Computed values

crystal	symmetry	case	method	remark	result	lab value
Fe2CdSi	P4/mmm	-	GGA-PBEsol	-	density of states within about 0.2 eV of the Fermi level 0.915 states/eV per atom; mean Fermi velocity 2.959 10⁵ m/s; spin polarisation near the Fermi level -48.50 %; shear modulus (Hill average) 80.12 GPa; Young's modulus (Hill average) 205.3 GPa; elastic constant C11 274.1 GPa	-
BaSrSbBr	#160	-	r²SCAN	-	volume 39.9 Å³/atom	-
Hg4Zn4SeSTe6	#1	+3.6% biaxial strain in the (001) plane, other dimensions held	r²SCAN	-	energy relative to the unstrained cell 24.16 meV/atom; mean in-plane stress, positive in tension 3.343 GPa	-
CaAuAl	#62	-	r²SCAN	-	density of states within about 0.4 eV of the Fermi level 0.407 states/eV per atom	-
Ir4Co	R-3m	-	GGA-PBEsol	-	net moment 0.33 μB/atom	-
HfVSnS6	#156	spins alternating (10-10) planes	r2SCAN+D3(BJ)	-	density of states within about 0.4 eV of the Fermi level 0.300 states/eV per atom; largest spin moment on one atom 1.162 μB	-
YGaAl2N4	#12	-	HSE06	-	calculated smallest direct gap 3.122 eV	-
TaPt2Al2Ge	#139	-	r²SCAN	-	density of states within about 0.4 eV of the Fermi level 0.376 states/eV per atom	-
Cu2PbGeS2Se2	#5	-	HSE06	-	calculated band gap 1.71 eV	-
Ba3SrMg4	#123	-1.5% uniaxial strain along [001]	SevenNet-l3i5 (machine-learned potential)	-	energy relative to the unstrained cell 0.342 meV/atom; uniaxial stress, positive in tension -0.183 GPa	-
Rb4CdAs2	R-3m	on the lattice of K4CdAs2	HSE06	-	mean distance to the nearest neighbour 3.010 Å; mean distance from the Rb site to its first shell of neighbours 3.741 Å	-
Ti4Pd3Pt	#42	-	TPSS	-	density of states within about 0.2 eV of the Fermi level 1.158 states/eV per atom	-
Ti3WSe3Te5	#156	-	TM	-	density of states within about 0.4 eV of the Fermi level 0.480 states/eV per atom	-
In2Se (indium(I) selenide)	#12	-	GGA-PBEsol	-	volume 26.2 Å³/atom	-
C9H3Cl2NO2S	C2/c	-	HSE06+D3	doubtful	hole mass (harmonic mean over directions) 8.269 m_e	-
Ca6W2N6O	#148	at 9 GPa	AM05	-	hole mass (harmonic mean over directions) 0.782 m_e	-
Zr8NiPdGa2	#89	-	MACE-MPA-0 (machine-learned potential)	-	elastic constant C44 43.87 GPa; Poisson's ratio (Hill average) 0.355; longitudinal speed of sound in a polycrystal 4.634 km/s; transverse speed of sound in a polycrystal 2.199 km/s; elastic Debye temperature 271.1 K	-
La3CuSnSe7	#173	-	r²SCAN	-	volume 26.7 Å³/atom	-
Ti3Sn	Pmmn	+1% uniaxial strain along [001]	r²SCAN	-	volume 18.0 Å³/atom	-
TaAu8	#139	-	r²SCAN	-	lattice constant a 10.58 Å; lattice constant c 2.861 Å; density 18.21 g/cm³; mean distance to the nearest neighbour 2.849 Å	-
SrRuO3 (SRO)	#74	-	HSE06	-	net moment 0.40 μB/atom	SrRuO3 (orthorhombic perovskite, Pnma): saturation moment per atom 0.28 μB
Cd6Ni2Pt	#164	-	vdW-DF3-opt2	-	density of states within about 0.2 eV of the Fermi level 0.462 states/eV per atom	-
ZnIn2GeO6	#146	-	evGW0@r2SCAN	-	calculated band gap 3.50 eV	-
Mn2Co3Al	#65	-1% uniaxial strain along [001]	GGA-PBEsol	-	lattice constant a 3.967 Å; lattice constant b 11.91 Å; lattice constant c 2.813 Å; density 7.838 g/cm³; mean distance to the nearest neighbour 2.419 Å; shortest distance from Al to its first shell of neighbours 2.432 Å	-
Y2CuZn4Ga3	#115	+2% biaxial strain in the (100) plane	HSE06	-	volume 18.5 Å³/atom	-
Ti2GaC	#160	+1% uniaxial strain along [1-100]	SevenNet-0 (machine-learned potential)	-	volume 13.9 Å³/atom	-
Ag4PbGeSe2Te4	#8	-	PET-MAD-S 1.6 (machine-learned potential)	-	energy of formation -0.14 eV/atom	-
ZnS (zinc sulfide)	#186	+2% biaxial strain in the (0001) plane	PET-OMat-S (machine-learned potential)	-	volume 20.8 Å³/atom	unstrained ZnS (8-layer polytype, P63mc): volume 19.71 Å³/atom (diffraction)
Pb3Sn3SSe5	#156	-	HSE06	-	calculated band gap 0.37 eV	-
C7H4Br2S	P21/m	-	r2SCAN+rVV10	doubtful	hole mass (harmonic mean over directions) 3.568 m_e	-
Mn3NbZn8	#156	-	PET-OMat-S (machine-learned potential)	-	elastic constant C44 44.94 GPa; Poisson's ratio (Hill average) 0.253; longitudinal speed of sound in a polycrystal 4.651 km/s; transverse speed of sound in a polycrystal 2.675 km/s; elastic Debye temperature 361.5 K	-
Zr2IrRh3	#166	-	r²SCAN	-	density of states within about 0.2 eV of the Fermi level 0.980 states/eV per atom	-